Simulation summary

rock salt rubidium chloride | r2SCAN+rVV10 | volume per atom: 35.1 Å³ per atom [expt.: volume = 35.60 Å³/atom (diffraction)]
Ba3Sn2O5(OH)4 (space group C2/m, No. 12) | r2SCAN+rVV10 | volume per atom: 12.0 Å³ per atom
KCuZrS3 (space group Cmcm, No. 63) | DFT (r2SCAN) | volume per atom: 21.6 Å³ per atom
L21 Ru2VGe | DFT (r2SCAN) | volume per atom: 13.4 Å³ per atom
Zn4FeScO7 (space group R3m, No. 160) | r2SCAN+U | volume per atom: 11.7 Å³ per atom
Tl2LaClF4 (space group P4/mmm, No. 123) | r2SCANh | volume per atom: 20.9 Å³ per atom
AlCrF6 (space group Fm-3m, No. 225) | DFT-PBE | volume per atom: 13.1 Å³ per atom
SrHg2 (space group I4/mmm) | DFT (r2SCAN) | volume per atom: 28.1 Å³ per atom [expt.: SrHg2 (P6/mmm): volume = 27.13 Å³/atom (diffraction)]
CaB6C2 (space group Cmmm, No. 65) | DFT (r2SCAN) | volume per atom: 10.1 Å³ per atom
KNaOs2O6 (space group Imma, No. 74) | DFT (r2SCAN) | volume per atom: 13.5 Å³ per atom
CdNi2F7 (space group C2/c) | r2SCAN+U | volume per atom: 13.4 Å³ per atom
KNaTl2Te4 (space group I422, No. 97) | DFT (r2SCAN) | volume per atom: 34.1 Å³ per atom
Ti2ZnB2 (space group Cmmm, No. 65) | DFT (r2SCAN) | volume per atom: 11.1 Å³ per atom
MgH2P2O5 (space group I41) | DFT-PBE | volume per atom: 31.9 Å³ per atom
Tb3Mg11Ru2 (space group P4/mmm, No. 123) | DFT (r2SCAN) | volume per atom: 22.7 Å³ per atom
ZrTiSe2 (space group P21/m) | DFT (r2SCAN) | volume per atom: 19.2 Å³ per atom